First-principles data

At the PBEsol level, AgGaTe2 in I-42d shows an elastic tensor component C33 of 61.98 GPa, an elastic tensor component C44 of 24.37 GPa, a Hill-averaged Poisson ratio of 0.336, a longitudinal acoustic velocity (polycrystalline average) of 3.489 km s⁻¹, an aggregate shear-wave velocity V_S of 1.734 km s⁻¹ and a θ_D from the mean sound velocity of 186.8 K. Measurements on it find a longitudinal speed of sound of 2.99 km/s and a Debye temperature of 212 K (chalcopyrite).
According to GFN1-xTB (tight binding), ReMo3S8 in P-6m2, hexagonal (remark: doubtful: it relaxed to a cell whose proportions differ from the given one's by over 8%) has an elastic tensor component C33 of 78.91 GPa, an elastic tensor component C44 of 5.11 GPa and a Hill-averaged Poisson ratio of 0.343.